## SnSi7C8 (space group R3m), Ga substituting for Si (Ga_Si) (site 5 of 7), with 4.76% gallium
DFT (r2SCAN) results
calculated largest energy gap near the Fermi level: 0.675 eV
calculated energy separation between the highest filled and lowest empty states: 0.000 eV

## K2BrI (space group P4/mmm)
revPBE+D3(BJ) results
calculated largest energy gap near the Fermi level: 3.381 eV
calculated energy separation between the highest filled and lowest empty states: 3.381 eV

## Mg2TeS (space group P-4m2), neutral Te vacancy (V_Te), calculated in a cell of 32 atoms
hybrid DFT (HSE06) results
calculated largest energy gap near the Fermi level: 1.758 eV
calculated energy separation between the highest filled and lowest empty states: 1.758 eV

## aluminum nitride (AlN), nanosheet
HSE06@PBE results
calculated largest energy gap near the Fermi level: 4.106 eV
calculated energy separation between the highest filled and lowest empty states: 4.106 eV

## Zr3GeO8 (space group I-42m)
DFT (LDA) results
calculated largest energy gap near the Fermi level: 3.990 eV
calculated energy separation between the highest filled and lowest empty states: 3.990 eV

## CdZn2Te3 (space group P63mc), In substituting for Zn (site 1 of 2), 1 in 12
DFT-PBEsol results
remark: doubtful
calculated largest energy gap near the Fermi level: 0.554 eV

## Ga2PAs (space group R3m)
DFT-PBE results
calculated largest energy gap near the Fermi level: 1.069 eV
calculated energy separation between the highest filled and lowest empty states: 1.069 eV
measured: GaP0.5As0.5 (alloy, F-43m): band gap = 2.05 eV

## lithium chloride (LiCl) (space group Immm), O substituting for Cl (O_Cl), +1.6% biaxial strain in the (110) plane, 1/16 doping
PBE0@PBE results
calculated largest energy gap near the Fermi level: 4.672 eV
calculated energy separation between the highest filled and lowest empty states: 3.527 eV
cell spin magnetic moment: 1 μ_B
largest local magnetic moment (spin contribution): 0.475 μ_B
measured: undoped LiCl (NaCl structure, Fm-3m): band gap = 9.4 eV

## Ba2HfZrO6 (space group Fm-3m), neutral Zr-on-Hf antisite defect (Zr_Hf), calculated in a cell of 40 atoms
HSE06@PBE results
calculated largest energy gap near the Fermi level: 5.173 eV
calculated energy separation between the highest filled and lowest empty states: 5.173 eV

## Sb4S3Se3 (space group Pmc2_1)
hybrid DFT (HSE06) results
calculated largest energy gap near the Fermi level: 1.308 eV
calculated energy separation between the highest filled and lowest empty states: 1.308 eV
measured: Sb4S3Se3 (alloy, Pnma): band gap = 1.33 eV (nanostructure, optical absorption)

## AgInCr2O8 (space group I-4)
revPBE results
remark: doubtful
calculated largest energy gap near the Fermi level: 0.398 eV
calculated energy separation between the highest filled and lowest empty states: 0.398 eV

## Li4PbSe2I2 (space group P4/mmm), neutral Pb-on-Se antisite defect (Pb_Se), calculated in a cell of 36 atoms
PBE+D3 results
calculated largest energy gap near the Fermi level: 0.458 eV
calculated energy separation between the highest filled and lowest empty states: 0.458 eV

## Al2AsSb (space group P1), neutral Al vacancy (V_Al) (site 1 of 6), calculated in a cell of 24 atoms
SCAN results
calculated largest energy gap near the Fermi level: 0.440 eV
calculated energy separation between the highest filled and lowest empty states: 0.000 eV

## K2AgAs (space group Cmcm), Sn substituting for As, 25% Sn
DFT-PBE results
calculated largest energy gap near the Fermi level: 0.571 eV
calculated energy separation between the highest filled and lowest empty states: 0.194 eV

## arsenic(III) telluride (As2Te3), nanosheet
hybrid DFT (HSE06) results
calculated largest energy gap near the Fermi level: 0.954 eV
calculated energy separation between the highest filled and lowest empty states: 0.954 eV

## Al4P3As (space group Amm2)
hybrid DFT (HSE06) results
calculated largest energy gap near the Fermi level: 2.047 eV
calculated energy separation between the highest filled and lowest empty states: 2.047 eV

## NbSbO5 (space group Cc), neutral O vacancy (V_O) (next to 2 Sb), calculated in a cell of 28 atoms
HSE06@PBE results
calculated largest energy gap near the Fermi level: 2.640 eV
calculated energy separation between the highest filled and lowest empty states: 2.640 eV

## GeSi7 (space group C2/m), neutral Ge-on-Si antisite defect (Ge_Si) (site 1 of 7), calculated in a cell of 32 atoms
DFT-PBEsol results
calculated largest energy gap near the Fermi level: 0.493 eV
calculated energy separation between the highest filled and lowest empty states: 0.493 eV

## CdZn2O3 (space group Cm)
revPBE results
calculated largest energy gap near the Fermi level: 0.493 eV
calculated energy separation between the highest filled and lowest empty states: 0.493 eV

## GeCr2SiSe6, neutral Cr vacancy (V_Cr) in a sheet, calculated in a cell of 30 atoms
DFT-PBE results
remark: doubtful: the moment doesn't fit the electron count, so bands are partly filled on this k-mesh
calculated largest energy gap near the Fermi level: 0.543 eV
calculated energy separation between the highest filled and lowest empty states: 0.000 eV

## Ga3AlN4 (space group Cm)
DFT-PBE results
calculated largest energy gap near the Fermi level: 2.412 eV
calculated energy separation between the highest filled and lowest empty states: 2.412 eV
measured: Al0.25Ga0.75N (alloy, amorphous): optical gap = 4.1 eV (film, from transmission cutoff near 300 nm, UV-visible transmission)

## MgGeCS (space group Pmm2)
PBE0@PBE results
calculated largest energy gap near the Fermi level: 1.851 eV
calculated energy separation between the highest filled and lowest empty states: 1.851 eV

## M'-yttrium tantalate (space group P2/c)
PBE0 results
calculated largest energy gap near the Fermi level: 6.380 eV
calculated energy separation between the highest filled and lowest empty states: 6.380 eV
measured: optical gap = 5.1 eV (at an unstated temperature, from absorption and luminescence, on a powder)

## SnSi3O8 (space group P2/m)
DFT (r2SCAN) results
calculated largest energy gap near the Fermi level: 3.949 eV
calculated energy separation between the highest filled and lowest empty states: 3.949 eV

## K2HgO2 (space group I4/mmm)
HSE06@PBE results
calculated largest energy gap near the Fermi level: 3.575 eV
calculated energy separation between the highest filled and lowest empty states: 3.575 eV

## Ga2Al4PAs5 (space group P3m1)
PBEsol0 results
calculated largest energy gap near the Fermi level: 2.532 eV
calculated energy separation between the highest filled and lowest empty states: 2.532 eV

## zinc blende gallium(III) phosphide, neutral P vacancy (V_P), calculated in a cell of 32 atoms
MS2 results
calculated largest energy gap near the Fermi level: 1.206 eV
calculated energy separation between the highest filled and lowest empty states: 0.000 eV
measured: undoped GaP (zincblende, F-43m): band gap = 2.25 eV (300 K)

## zirconium diselenide (ZrSe2) (space group P-3m1), In substituting for Zr (In_Zr), doped with 11.1% indium and biaxially strained by +1% in the (0001) plane
DFT (r2SCAN) results
calculated largest energy gap near the Fermi level: 0.424 eV
calculated energy separation between the highest filled and lowest empty states: 0.000 eV
measured: undoped ZrSe2 (1T, P-3m1): band gap = 1.1 eV

## beta-K2Hg3Ge2S8, Cl substituting for S (Cl_S) (site 4 of 4), with 6.25% chlorine
PBEsol+D3(BJ) results
calculated largest energy gap near the Fermi level: 1.090 eV
calculated energy separation between the highest filled and lowest empty states: 0.000 eV
measured: undoped K2Hg3Ge2S8 (monoclinic, C2): band gap = 2.7 eV

## orthorhombic SiS2 (space group Ibam)
HSE06@PBE results
calculated largest energy gap near the Fermi level: 3.824 eV
calculated energy separation between the highest filled and lowest empty states: 3.824 eV

## GaAl2Sb3 (space group I-4m2), Ge substituting for Sb (Ge_Sb) (next to 4 Al), 1 in every 15 substituted
DFT-PBEsol results
calculated largest energy gap near the Fermi level: 0.626 eV
calculated energy separation between the highest filled and lowest empty states: 0.000 eV

## H2MnO2 (space group C2/m), neutral O vacancy, 30-atom cell
HSEsol results
calculated largest energy gap near the Fermi level: 3.562 eV
calculated energy separation between the highest filled and lowest empty states: 3.562 eV
cell spin magnetic moment: 0.000 μ_B
largest local magnetic moment (spin contribution): 4.589 μ_B